Compound  Space group  Functional  Volume [Å³/atom]  expt.
ordered Ga0.25Al0.75Sb  P-43m  r2SCAN  29.3  -
CdCsSe3Sm  Cmcm  r2SCAN+rVV10  31.8  volume 31.66 Å³/atom (153 K, diffraction)
AgTe2Tl  P4/nmm  r2SCAN  30.5  AgTe2Tl (I-4m2): volume 29.23 Å³/atom (diffraction)
CuNaO  I4/mmm  r2SCAN+U  14.9  volume 15.27 Å³/atom (diffraction)
Gd3Ni2Ga9  Immm  r2SCAN  17.6  -
AlMn4V3  Pmmm  r2SCAN  13.6  -
CuFeO6Pb2Sr2  Pmc21  r2SCAN+U  15.7  volume 15.34 Å³/atom (diffraction)
L12 Pd3Sn  Pm-3m  r2SCAN+rVV10  15.8  volume 15.61 Å³/atom (diffraction)
Li2N2Zr  P-3m1  r2SCAN+rVV10  10.1  -
CaO48V16Zn15  P1  HSE06  10.9  -
CdN4Zr6  Cmcm  r2SCAN  14.8  -
Fe5Ni2  I4/mmm  r2SCAN  11.5  -